Within r2SCAN meta-GGA, gadolinium cobalt boride (Gd₃Co₁₁B₄) in P6/mmm, hexagonal is found to have a log moment slope with log volume of 0.44 and a hydrostatic bulk modulus of 178 GPa.
strontium aluminum fluoride (SrAlF₅) in C2/c, monoclinic was studied in r²SCAN + spin-orbit coupling, where its valence spin splitting equals 0.00 meV, its valence spin splitting coefficient α equals 0.00 eV Å, its conduction spin splitting equals 0.00 meV and its conduction spin splitting coefficient α equals 0.00 eV Å.
francium neptunium sulfide (Fr₂Np₂S₅) in Cmce, orthorhombic was studied in r²SCAN+rVV10, where its sizes of spin moments (with spin-orbit coupling, Np) equals 2.80 μB and its net spin moment (with spin-orbit coupling) equals 5.74 μB per formula unit.
Within r2SCAN meta-GGA, ordered Sr₀.₅Ca₀.₅Mg in P4/mmm, tetragonal is found to have a formation energy of -0.06 eV/atom.
MgRuP in Pnma was studied in r2SCAN meta-GGA, where its states at the Fermi level per eV per atom of its element (Ru 4d) equals 0.73 and its states at the Fermi level per eV per atom of its element (P 3p) equals 0.27.
NiGeSe in P21/c was studied in r2SCAN meta-GGA, where its electrons per atom (filled shells, Ni 3d) equals 8.8, its band centre from the Fermi level (filled shells, Ni 3d) equals -2.57 eV, its electrons per atom (filled shells, Ge 4s) equals 1.6, its band centre from the Fermi level (filled shells, Ge 4s) equals -8.55 eV, its electrons per atom (filled shells, Ge 4p) equals 2.5 and its band centre from the Fermi level (filled shells, Ge 4p) equals -3.74 eV.
titanium nickel palladium arsenide (Ti₃NiPd₃As₄) in Pm, monoclinic was studied in r2SCAN meta-GGA, where its electrons per atom (filled shells, Ti 3d) equals 2.9, its band centre from the Fermi level (filled shells, Ti 3d) equals -2.28 eV, its electrons per atom (filled shells, Ni 3d) equals 8.9, its band centre from the Fermi level (filled shells, Ni 3d) equals -2.15 eV, its electrons per atom (filled shells, Pd 4d) equals 9.1 and its band centre from the Fermi level (filled shells, Pd 4d) equals -3.86 eV.
indium chromium fluoride (In₂CrF₈) in C2/m, monoclinic was studied in r²SCAN+U, where its mean Bader charge (In) equals 2.23 e, its mean Bader charge (Cr) equals 1.65 e and its mean Bader charge (F) equals -0.76 e.
Within r2SCAN meta-GGA, cerium uranium tantalum nitride (Ce₂UTaN₆) in P2₁/c, monoclinic is found to have a field gradient Vzz (Ta) of 10.5 ×10²¹ V/m², a field gradient's asymmetry (Ta) of 0.99, a quadrupole coupling size (Ta) of 808 MHz and a highest NQR line (Ta) of 155 MHz.
Within r2SCAN meta-GGA, yttrium sulfide (Y₇S₈) in Fm3̄m, cubic is found to have a reflectance (450 nm) of 3 %, a reflectance (550 nm) of 36 %, a reflectance (633 nm) of 69 % and a reflectance (650 nm) of 72 %.
Within r²SCAN+rVV10, strontium lead bromide (SrPb₂Br₆) in R3̄m, rhombohedral is found to have an electron effective mass of 0.53 m_e.
the Mg-Pd-Ga compound Mg₁₂Pd₆Ga in R3̄, rhombohedral was studied in r2SCAN meta-GGA, where its electrons per atom (filled shells, Pd 4d) equals 9.6, its band centre from the Fermi level (filled shells, Pd 4d) equals -3.14 eV, its electrons per atom (filled shells, Ga 4s) equals 1.5, its band centre from the Fermi level (filled shells, Ga 4s) equals -6.75 eV, its electrons per atom (filled shells, Ga 4p) equals 3.3 and its band centre from the Fermi level (filled shells, Ga 4p) equals -2.99 eV.
barium palladium phosphide (Ba₃PdP₄) in Immm, orthorhombic was studied in r²SCAN+rVV10, where its interband ε2 (3 eV) equals 8.6 and its interband ε2 (5 eV) equals 6.9.
C₁₆H₂₀CuN₄O₆ in P1̄, triclinic was studied in r²SCAN+rVV10, where its calculated band gap equals 1.88 eV.
lanthanum indium germanide (LaIn₂Ge₂) in P3̄m1, trigonal was studied in r2SCAN meta-GGA, where its nearest neighbours (In–Ge) equals 2.77 Å and its nearest neighbours (La–Ge) equals 3.20 Å.
The 193Ir Mössbauer resonance in lanthanum iridium bromide (La₄Ir₂Br) in R3̄m, rhombohedral was studied in r²SCAN+rVV10, where its isomer shift against Ir metal (Ir) equals 3.80 mm/s.
Sr4MoO6 in C2/c was studied in r²SCAN+U, where its elastic constant (C46) equals 10.5 GPa.
Within r2SCAN meta-GGA, Remeika phase Sm₃Rh₄Sn₁₃ is found to have a volume of 22.9 Å³/atom. Experimentally, Sm3Rh4Sn13 (Pm-3n) has a volume of 22.51 Å³/atom (diffraction).
Within r2SCAN meta-GGA, the Ce-Ni-Al compound CeNi₄Al in Cmmm, orthorhombic is found to have an electrons per atom (filled shells, Al 3p) of 2.4 and a band centre from the Fermi level (filled shells, Al 3p) of -3.38 eV.
Pd₂OCl₂ in I4₁/amd, tetragonal was studied in r2SCAN meta-GGA, where its mean Bader basin volume (Pd) equals 18.1 Å³, its mean Bader basin volume (O) equals 9.4 Å³ and its mean Bader basin volume (Cl) equals 27.3 Å³.
the W-Pd-Au compound WPd₅Au₄ in P4/mmm, tetragonal was studied in r2SCAN meta-GGA, where its volume equals 15.9 Å³/atom.
Within r2SCAN meta-GGA, the Y-Ir-In compound Y₂Ir₂In in Immm, orthorhombic is found to have a unscreened plasma energy of free electrons of 3.78 eV, a least unscreened plasma energy over polarisations of 2.99 eV, a lowest plasmon of 12.68 eV, a sunlight absorbed by an opaque piece of 47 %, a daylight through a 10 nm film of 33 % and a width of hyperbolic range of 0.00 eV.
RaY2PdO5 in P4/mbm was studied in r²SCAN shifted to the HSE06 gap, where its onset of direct absorption at 1 per μm equals 3.98 eV, its calculated onset above band gap equals 0.18 eV, its onset of direct absorption at 10 per μm equals 4.74 eV, its direct absorption at 589 nm equals 0.00 per μm and its efficiency of an ideal solar cell 0.5 μm thick by direct absorption equals 0.0 %.
Ba5Sb4 in Cmce was studied in HSE06 hybrid DFT, where its calculated band gap equals 0.73 eV.
Within r2SCAN meta-GGA, the Y-Sc-Sn compound Y₂Sc₃Sn₄ in P2₁/c, monoclinic (remark: metallic, and in good metals electrons carry most of the heat) is found to have a bulk over shear modulus of 1.62, a longitudinal sound speed of 4.79 km/s, a transverse sound speed of 2.78 km/s, a mean sound speed of 3.09 km/s, a Debye temperature of 314 K and a minimum lattice thermal conductivity of 0.67 W/(m K).
C14H19N in P-1 was studied in r²SCAN+rVV10, where its volume equals 7.7 Å³/atom.
the Y-Mg-Pt-Au compound Y₃Mg₃Pt₂Au in P6̄2m, hexagonal was studied in r2SCAN meta-GGA, where its reflectance (450 nm) equals 54 %, its reflectance (550 nm) equals 61 %, its reflectance (633 nm) equals 56 % and its reflectance (650 nm) equals 54 %.
Within r2SCAN meta-GGA, lutetium bismuth oxide (LuBiO₄) in C2/c, monoclinic is found to have an elastic constant (C44) of 46.4 GPa, an elastic constant (C55) of 95.9 GPa, an elastic constant (C66) of 44.3 GPa, an elastic constant (C15) of 10.3 GPa, an elastic constant (C25) of -5.1 GPa and an elastic constant (C35) of -30.6 GPa.
CaCuAu4Ga2 in R-3m was studied in r2SCAN meta-GGA, where its plasma frequency equals 6.19 eV, its rms Fermi velocity equals 9.01 ×10⁵ m/s, its resistivity times mean free path equals 12.0 ×10⁻¹⁶ Ω m², its lowest plasma frequency equals 4.04 eV, its highest plasma frequency equals 7.03 eV and its resistivity times mean free path along best axis equals 9.52 ×10⁻¹⁶ Ω m².
lithium thallium plutonium oxide (LiTl₂Pu₃O₁₂) in R3̄m, rhombohedral was studied in r2SCAN meta-GGA, where its electron mass (in the ab plane) equals 1.9 m_e.
the Ag-Au-In compound Ag₃Au₈In₂ in Cmmm, orthorhombic was studied in r2SCAN meta-GGA, where its reflectance (450 nm) equals 64 %, its reflectance (550 nm) equals 76 %, its reflectance (633 nm) equals 79 % and its reflectance (650 nm) equals 78 %.
rubidium sodium copper fluoride (RbNaCu₂F₈) in I4̄, tetragonal was studied in r2SCAN meta-GGA, where its electron density of states mass equals 14 m_e, its effective density of conduction states at 300 K equals 1.3e+21 per cm³, its distance to the next conduction band equals 0.07 eV, its hole mass equals 16 m_e, its hole density of states mass equals 20 m_e and its effective density of valence states at 300 K equals 2.2e+21 per cm³.